First-principles data

Crystal, Symmetry, Functional, Remark, Calculated band gap [eV], observed
Li₂LaPrO₂Se₂, #99, hybrid DFT (HSE06), 4f levels left out, 3.61, -
Na₇Ga₂P₅, #11, DFT (r2SCAN), -, 1.11, -
BaSbS2F, P-1, hybrid DFT (HSE06), -, 2.48, -
Zn₂MnTaO₆, #1, hybrid DFT (HSE06), -, 2.74, -
Ba2MgMoO6, Fm-3m, GW (G0W0@r2SCAN), -, 3.80, "band gap = 2.7 eV (powder, diffuse reflectance)"
PuTe, Fm-3m, hybrid DFT (HSE06), -, 0.00, -
C₂₃H₁₂OS₂, #5, hybrid DFT (HSE06), -, 1.29, -
Na₃As, #225, hybrid DFT (HSE06), -, 0.87, -
La2AlN3, C2/c, hybrid DFT (HSE06), -, 2.57, -
C16H11FeNO5S2, P-1, r2SCAN+rVV10, -, 2.54, -
Ba2ZnGaN, P21/m, r2SCAN+rVV10, -, 0.00, -
Sr₃Al₂O₆, #139, GW (G0W0@r2SCAN), -, 4.54, Sr3Al2O6 (Pa-3): band gap = 6.3 eV